[PET-OMat-S (machine-learned potential)] Al2B3N5 in Cm, neutral N vacancy (VN) (site 5 of 5), 30-atom host supercell, chemical potentials taken from the elemental phases: formation energy = 6.2 eV
[DFT-r2SCAN] ordered Hf0.5Zr0.5O2 in Pmn21, neutral Zr antisite on the Hf site (ZrHf), 24-atom host supercell, chemical potentials taken from the elemental phases (remark: doubtful): formation energy = 0.5 eV
[GFN1-xTB (tight binding)] fcc palladium, neutral lattice vacancy (VPd), 27-atom host supercell, chemical potentials taken from the elemental phases: formation energy = 0.9 eV [experiment: Pd (Fm-3m): vacancy formation energy 1.85 eV (by positron annihilation)]
[DFT-PBEsol] ordered In0.5Al0.5N in I-42d, neutral Al vacancy (VAl), 32-atom host supercell, chemical potentials taken from the elemental phases (remark: doubtful: it includes the strain energy of another functional's geometry): formation energy = 9.4 eV
[PBE+D3(BJ)] ordered W0.25Mo0.75S2 in P-6m2, neutral W vacancy (VW), 48-atom host supercell, chemical potentials taken from the elemental phases: formation energy = 6.4 eV
[DFT-PBEsol] Ti2AlN in Cmcm, neutral Al vacancy (VAl), biaxially strained by -0.5% in the (10-10) plane (ordered-cell indices), supercell of 32 atoms, chemical potentials of the pure elements: formation energy = 3.3 eV
[DFT-PBEsol] B2 nickel monoaluminide in Pm-3m, neutral Al vacancy (VAl), 32-atom supercell, Ni-rich conditions: formation energy = 1.4 eV
[DFT-r2SCAN] MgO in Fm-3m, neutral H interstitial, 32-atom cell, Mg-rich (remark: doubtful: it includes the strain energy of another functional's geometry): formation energy = 3.8 eV
[PET-OMat-S+D3(BJ) (machine-learned potential)] ordered Zr0.5Ti0.5S2 in P-3m1, neutral Zr vacancy (VZr), 24-atom supercell at +1% equibiaxial strain parallel to (0001), pure elements as reservoirs: formation energy = 9.0 eV
[DFT-r2SCAN] ordered Hf0.5Ti0.5N in P4/mmm, neutral Ti vacancy (VTi), 32-atom host supercell, chemical potentials taken from the elemental phases (remark: doubtful: it includes the strain energy of another functional's geometry): formation energy = 2.1 eV
[DFT-PBEsol] TiHfCN in R3m, neutral Ti vacancy (VTi), 28-atom host supercell, chemical potentials taken from the elemental phases: formation energy = 6.0 eV
[DFT (LDA)] anhydrite II (calcium sulfate), neutral O vacancy (VO) (site 2 of 2), 36-atom host supercell, chemical potentials taken from the elemental phases (remark: doubtful: it includes the strain energy of another functional's geometry): formation energy = 3.4 eV
[MACE-MPA-0 (machine-learned potential)] Cu2AlGaO4 in P-3m1, neutral Al vacancy (VAl), 32-atom host supercell, chemical potentials taken from the elemental phases: formation energy = 8.8 eV
[WC] ordered Ga0.75Al0.25N in P3m1, neutral Ga vacancy (VGa) (site 2 of 3), 32-atom host supercell, chemical potentials taken from the elemental phases (remark: doubtful: it includes the strain energy of another functional's geometry): formation energy = 7.5 eV
[DFT-r2SCAN] Cd2MgZnS3Te in Pm, neutral S self-interstitial (S_{i}), 32-atom host supercell, chemical potentials taken from the elemental phases: formation energy = 1.3 eV
[DFT-PBEsol] Co2Ni3Al5 in Cmmm, neutral Ni-on-Al antisite (next to 6 Co and 2 Ni), 40-atom cell, from the pure elements: formation energy = 1.5 eV
[SevenNet-0+D3(BJ) (machine-learned potential)] lithium fluoride (LiF) in I4/mmm, neutral F vacancy (VF), +0.5% biaxial (001) strain, 32-atom supercell, F-rich conditions: formation energy = 5.9 eV
[DFT-r2SCAN] Ge2STe in R3m, neutral Ge-on-Te antisite, 28-atom cell, from the pure elements (remark: doubtful: it includes the strain energy of another functional's geometry): formation energy = 1.6 eV
[DFT-PBE] InGa3Al2P6 in P1, neutral Al vacancy (site 2 of 2), 24-atom cell, from the pure elements: formation energy = 4.6 eV
[DFT-r2SCAN] Ga5AlAs6 in P3m1, neutral Al-on-Ga antisite (site 3 of 5), 36-atom cell, from the pure elements (remark: doubtful: it includes the strain energy of another functional's geometry): formation energy = -0.4 eV
[DFT (LDA)] ZrPt3Si4 in Pm, neutral Pt-on-Si antisite (site 4 of 4), 32-atom cell, from the pure elements (remark: doubtful: it includes the strain energy of another functional's geometry): formation energy = 0.2 eV
[SCAN] Na6HgSb in P-6m2, neutral O in an interstitial position (O_{i}), 24-atom host supercell, chemical potentials taken from the elemental phases (remark: doubtful: it includes the strain energy of another functional's geometry): formation energy = -4.2 eV
[PET-OMat-S (machine-learned potential)] full-Heusler MnCo2Ge, neutral Ge antisite on the Co site (GeCo), 32-atom host supercell, chemical potentials taken from the elemental phases: formation energy = 2.3 eV
[DFT-PBEsol] HfTa2Nb2C5 in Cm, neutral C vacancy (site 1 of 5), 30-atom cell, from the pure elements: formation energy = 0.6 eV
[r2SCAN+rVV10] Pb3Sn3S3Te2Se in Cm, neutral S vacancy (VS) (site 2 of 2), 36-atom host supercell, chemical potentials taken from the elemental phases (remark: doubtful: it includes the strain energy of another functional's geometry): formation energy = 2.3 eV
[PET-OMat-S (machine-learned potential)] HfZrGe2O8 in I-4, neutral Hf antisite on the Ge site (HfGe) (site 2 of 2), 24-atom host supercell, chemical potentials taken from the elemental phases: formation energy = -5.1 eV
[vdW-DF-C09] HfZrTiN3 in P3m1, neutral N vacancy (next to 3 Ti and 3 Zr), 24-atom cell, from the pure elements (remark: doubtful: it includes the strain energy of another functional's geometry): formation energy = 4.0 eV
[DFT-PBEsol] ordered Mg0.5Zn0.5O in P3m1, neutral Cu in an interstitial position (Cu_{i}), 36-atom host supercell, chemical potentials taken from the elemental phases (remark: doubtful: it includes the strain energy of another functional's geometry): formation energy = 3.4 eV
[PET-OMAD-S (machine-learned potential)] HfTa2NbC4 in Cmmm, neutral Hf vacancy (VHf), 32-atom host supercell, chemical potentials taken from the elemental phases: formation energy = 5.9 eV
[MACE-MPA-0 (machine-learned potential)] In4PAsSb2 in P3m1, neutral Sb antisite on the P site (SbP), biaxially strained by -0.75% in the (0001) plane (ordered-cell indices), supercell of 32 atoms, chemical potentials of the pure elements: formation energy = 0.3 eV
[PBE+D3(BJ)] HfSnS2Se2 in P2/m, neutral S antisite on the Sn site (SSn), 24-atom host supercell, chemical potentials taken from the elemental phases: formation energy = 2.3 eV
[PET-OMat-S (machine-learned potential)] LaAu2Si2 in I4/mmm, neutral Si-on-Au antisite, 25-atom cell, from the pure elements: formation energy = 1.3 eV